First-principles data

| Compound | Symmetry | Case | measured | Method | Remark | Result |
|---|---|---|---|---|---|---|
| ReMo₃S₅Se₃ | Pm | +1.5% biaxial strain in (001), no Poisson relaxation | - | PBE+D3(BJ) | - | mean distance to the nearest neighbour 2.437 Å; shortest distance from Se to its first shell of neighbours 2.521 Å; longest distance from Se to its first shell of neighbours 2.549 Å |
| zinc blende boron antimonide | - | - | - | r²SCAN | - | hole mass (harmonic mean over directions) 0.193 m_e |
| MgSnO₂ | Imma | +3% equibiaxial strain in (001) | - | HSE | - | calculated smallest direct gap 2.592 eV |
| Tl2BrI | P4/mmm | - | - | PET-MAD-S 1.6 (machine-learned potential) | - | volume 35 Å³ per atom |
| Ti₃TaSi₃Ge | Pmm2 | -1.2% equibiaxial strain in (001) | - | GGA-PBEsol | - | lattice constant a 3.533 Å; lattice constant b 4.367 Å; lattice constant c 7.607 Å; density 6.811 g/cm³; mean distance to the nearest neighbour 2.578 Å; shortest distance from Si to its first shell of neighbours 2.552 Å |
| B2 AlRu | Pm-3m | - | - | SCAN | - | density of states within about 0.2 eV of the Fermi level 0.719 states/eV per atom; mean Fermi velocity 6.099 10⁵ m/s |
| ordered W₀.₅Mo₀.₅Se₁.₇₅Te₀.₂₅ | Pm | -1.5% equibiaxial strain in (100) | - | GFN1-xTB (tight binding) | doubtful: it relaxed to a cell whose proportions differ from the given one's by over 8% | volume 19 Å³ per atom |
| ordered ZnTe₀.₇₅S₀.₂₅ | P1 | - | - | PET-OMAD-S (machine-learned potential) | - | volume 26 Å³ per atom |
| cubic hafnium oxide | Fm3̄m | - | HfO2 (amorphous): band gap = 5.7 eV (electron energy loss spectroscopy) | GGA-PBE | - | calculated band gap 3.8 eV |
| ordered W₀.₅Mo₀.₅SeTe | P3m1 | - | - | rev-vdW-DF2 | - | formation energy -0.4 eV per atom |
| alpha-silicon nitride | - | +0.75% equibiaxial strain in (0001) | Si3N4 (amorphous): electron mass = 0.5 m_e (film, approximate value) | GGA-PBE | - | mean electron effective mass 0.72 electron masses |
| germanium telluride | Pnma | - | GeTe (Fm-3m): volume = 26.81 Å³/atom (diffraction) | GGA-PBE | - | volume 28 Å³ per atom |
| Cu₂Ni₂Co | R3̄m | - | - | PET-OMat-S (machine-learned potential) | - | shear modulus (Hill average) 74.23 GPa; Young's modulus (Hill average) 194.9 GPa; elastic constant C11 305.2 GPa; elastic constant C12 121.9 GPa; elastic constant C13 98.01 GPa; elastic constant C33 314.8 GPa |
| TiNbO4 | Cmmm | - | - | LDA | doubtful: it includes the strain energy of another functional's geometry | formation energy -3.1 eV per atom |
| ordered NaTa₀.₅Nb₀.₅O₃ | P4/mmm | - | - | SevenNet-0 (machine-learned potential) | - | lowest optical phonon at the zone centre (negative if imaginary) -146.3 cm⁻¹ |
| RuOS | Pmn2₁ | +1.6% biaxial strain in (001), no Poisson relaxation | - | HSE06@PBE | - | calculated smallest direct gap 2.812 eV |